First-principles data

GW (G₀W₀@PBE) predicts that altaite (lead telluride) (+1% [001] uniaxial strain) has a computed lowest direct band-gap energy E_dir of 1.167 eV. In the lab, unstrained PbTe (rocksalt, Fm-3m) shows a smallest direct gap of 0.32 eV (300 K).
HSE06@PBE gives As3N5 (Imm2, orthorhombic) a computed lowest direct band-gap energy E_dir of 2.908 eV.
GFN1-xTB (tight binding) predicts that AgCuCl2 (P3m1, trigonal) (constrained to the AgCuBr2 lattice) has a computed lowest direct band-gap energy E_dir of 1.559 eV.
LDA gives Rb2LaLuS4 (C2/m) a computed lowest direct band-gap energy E_dir of 2.303 eV.
HSE06@PBE predicts that ordered ZnSe0.5Te0.5 (P3m1, trigonal) (sheared by +1.5% between the [1-100] and [0001] axes) has a computed lowest direct band-gap energy E_dir of 1.355 eV. Measurements on unstrained ZnSe0.5Te0.5 (alloy, F-43m) find a band gap of 2.12 eV.
PBE0@PBE gives Cs2AgInCl6 double perovskite (Fm-3m) (+4.5% biaxial strain in the (001) plane) a computed lowest direct band-gap energy E_dir of 3.005 eV.
B3LYP gives MgSc2GeO6 (P4/mmm) a computed lowest direct band-gap energy E_dir of 3.747 eV.
HSE06@PBE predicts that ordered Ga1.5Al0.5BN3 (Cm, monoclinic) (pressure: 10 GPa) has a computed lowest direct band-gap energy E_dir of 4.334 eV.
PBE predicts that orthorhombic barium iodide (+2.25% [100] uniaxial strain) has a computed lowest direct band-gap energy E_dir of 3.455 eV.
PBE predicts that YSc2InN4 (I-4m2, tetragonal) (+1% biaxial strain parallel to (001)) has a computed lowest direct band-gap energy E_dir of 0.780 eV.
LDA (VWN) gives Bi2Te3 (R-3m) (+1% biaxial strain in the (0001) plane, other dimensions held) a computed lowest direct band-gap energy E_dir of 0.156 eV. When unstrained Bi2Te3 (R-3m) is measured, the smallest direct gap is 0.18 eV.
WC predicts that LaAsIn2O6 (P-3m1, trigonal) has a computed lowest direct band-gap energy E_dir of 2.162 eV.
PBEsol predicts that cubic perovskite calcium hafnate (Pm-3m, cubic) (pressure: 3 GPa) has a computed lowest direct band-gap energy E_dir of 3.936 eV.
r2SCAN predicts that LiPb2O6I (Fm-3m, cubic) has a computed lowest direct band-gap energy E_dir of 2.816 eV.
r2SCAN gives SiGe (Pmna) a computed lowest direct band-gap energy E_dir of 0.799 eV.
HSE06 gives ordered PbSe0.5Te0.5 (R3m, rhombohedral) a computed lowest direct band-gap energy E_dir of 1.546 eV. Measurements on PbSe0.5Te0.5 (alloy, Fm-3m) find a band gap of 0.3 eV (300 K, optical gap).